* SiO2 (space group P6422): PET-MAD-S 1.6 (machine-learned potential) mean atomic volume 13.7 A^3/atom [measured: volume 13.23 Å³/atom (diffraction)]
* ClF₂NTi₂ (space group Pmmm), -3% strain along the [010] axis, no transverse cell relaxation: GGA-PBEsol average nearest-neighbour interatomic distance 2.033 Å, shortest bond length from F to its first coordination sphere 1.911 Å, maximum first-shell bond length around fluorine 1.911 Å
* B2 CoAl (space group Pm-3m), on the lattice of CoFe: r²SCAN C44 155.8 GPa, largest atomic spin magnetic moment 0.215 Bohr magnetons, VRH Poisson's ratio 0.248, polycrystalline longitudinal sound velocity 7.246 km/s, speed of sound (shear waves, polycrystal) 4.192 km/s, Debye temperature (elastic) 614.7 K [measured: unstrained CoAl (Pm-3m): Debye temperature 630 K (calorimetric, adiabatic low-temperature calorimetry)]
* As₂CdSn (space group P4̄m2): r²SCAN Debye temperature (elastic) 229.6 K [measured: As2CdSn (I-42d): Debye temperature 234.4 K (T -> 0 K)]
* Co₂PdPt (space group Cmmm), +1% uniaxial strain parallel to [001]: GGA-PBE electronic density of states near the Fermi level (within about 0.2 eV) 1.229 states/eV per atom, ⟨vF⟩ 3.047 10⁵ m/s, spin polarization around the Fermi energy -70.49 %, largest atomic spin magnetic moment 1.911 Bohr magnetons, σ (uniaxial, tension positive) 2.856 GPa
* HfPtSe₄ (space group P2/m), ε_biax = -3% in the (100) plane: PBE+D3(BJ) maximum first-shell bond length around hafnium 2.650 Å, relative change in the (100) interplanar spacing 2.765 %
* zinc-blende CdTe (space group F4̄3m): GGA-PBE G_Hill 13.49 GPa, E_Hill 35.90 GPa, C11 46.46 GPa, C12 29.96 GPa, C44 18.74 GPa [measured: shear modulus 14.2 GPa, Young's modulus 36.5 GPa, C11 53.3 GPa (zinc blende), C12 37.4 GPa (zinc blende, 298 K), C44 20.44 GPa (single crystal, 293 K, ultrasonic)]
* ilmenite-type CoO₃Ti, (101̄0) biaxial strain, ε∥ = +3%, ε⊥ = 0: GGA-PBE (remark: doubtful: the gap is so narrow that the bands may be crossed or inverted) theoretical band-gap energy 0.02 eV [measured: unstrained CoO3Ti (R-3): band gap 2.88 eV (powder, diffuse reflectance)]
* L12 LuAl3 (space group Pm-3m), on the lattice of LuGa3: GGA-PBE (remark: doubtful) electronic density of states near the Fermi level (within about 0.2 eV) 0.353 states/eV per atom
* MgZnGe2O6 (space group R3), on the lattice of MgZnSn2O6: GGA-PBEsol Debye temperature (elastic) 365.7 K
* Gd2IrRh4B4 (space group Fmmm): PBE+U a 5.466 Å, cell parameter along the b axis 9.841 Å, lattice constant c 11.36 Å
* NbS₂Te₂W (space group P3m1): rVV10 DOS at the Fermi level 0.860 states/eV per atom